{"compound": "CdTiO3", "space_group": "P63/mmc", "method": "HSEsol", "volume per atom [Å³ per atom]": 11.9, "expt.": "CdTiO3 (Pna21): volume 11.03 Å³/atom (diffraction)"}